First-principles data

[PET-OMAD-S (machine-learned potential)] diamond cubic Sn: atomic volume = 35 Å³ per atom; vs experiment: volume = 34.19 Å³/atom (diffraction)
[HSEsol] orthorhombic Y2Au2Ga (Cmmm, orthorhombic): atomic volume = 22 Å³ per atom
[r²SCAN] tetragonal W2AlSb3 (P-4m2, tetragonal): atomic volume = 20 Å³ per atom
[SG4] tetragonal SrRhAl4Si2 (P4/mmm, tetragonal): atomic volume = 18 Å³ per atom
[WC] TiAl3-type TaPd3: atomic volume = 15 Å³ per atom; vs experiment: volume = 15.01 Å³/atom (diffraction)
[TM] hexagonal PbTe (P6_3/mmc, hexagonal), -2.4% (11-20) biaxial strain: atomic volume = 34 Å³ per atom; vs experiment: unstrained PbTe (Fm-3m): volume = 33.73 Å³/atom (diffraction)
[r²SCAN] orthorhombic VZr2TiN4 (Cmmm, orthorhombic) (remark: doubtful): atomic volume = 11 Å³ per atom
[PET-MAD-S 1.6 (machine-learned potential)] trigonal Cu2AlGaO4 (P-3m1, trigonal), m/n superlattice, m = 1, n = 1: atomic volume = 10 Å³ per atom